CdGaAlSSe₃ (space group P1), under biaxial strain of +2% in the (001) plane / hybrid DFT (HSE06) / theoretical electronic band gap: 2.8 eV
thallium cadmium zinc fluoride (Tl₂CdZnF₆) (space group P4/mmm), under biaxial strain of +2.4% in the (001) plane / DD-RSH-CAM+SOC / theoretical electronic band gap: 6.4 eV
lead mercury magnesium telluride (PbHg₂MgTe₄) (space group I-4) / DD-RSH-CAM+SOC / theoretical electronic band gap: 1.3 eV
scandium tantalum niobium oxide (Sc₆TaNbO₂) (space group Fm-3m) / HSE12s / theoretical electronic band gap: 0.0 eV
Mg-Ir-Au-Sn compound Mg₄IrAuSn₂ (space group P-6m2) / hybrid DFT (HSE06) / theoretical electronic band gap: 0.0 eV
Be₂Zn₂S₃Se (space group Pm) / hybrid DFT (HSE06) / theoretical electronic band gap: 3.7 eV
barium manganese oxide (Ba₃Mn₂O₅) (space group Immm), at the lattice parameters of Ba₃Cu₂O₅ / DFT (r2SCAN) / theoretical electronic band gap: 0.0 eV
gallium sulfide (Ga₂S₃) (space group C2/m) / r2SCAN50 / theoretical electronic band gap: 5.0 eV [experiment: Ga2S3 (monoclinic, Cc): band gap 3.05 eV (single crystal, 300 K, thermoreflectance)]